Computed values

crystal & symmetry & method & calculated band gap [eV] & experiment \\
\hline
cubic Ra$_2$YNbO$_6$ & #225 & GW (G₀W₀@r2SCAN) & 4.85 & - \\
cubic Cs$_2$NiCl$_6$ & #225 & HSE06 & 1.88 & - \\
tetragonal Cs$_2$BaF$_4$ & #139 & HSE06 & 7.05 & - \\
tetragonal BaPdF$_4$ & #140 & HSE06 & 3.78 & - \\
trigonal Mg$_3$Ga$_4$Se$_4$S$_5$ & #164 & HSE06 & 2.41 & - \\
orthorhombic PtI$_4$ & #65 & HSE06 & 0.00 & - \\
orthorhombic ReZn$_2$Ge$_2$ & #69 & r²SCAN & 0.00 & - \\
tetragonal BiCdO$_2$I & #107 & HSE06 & 2.52 & BiCdO2I (alloy, I4/mmm): band gap 2.52 eV (nanostructure, optical absorption edge) \\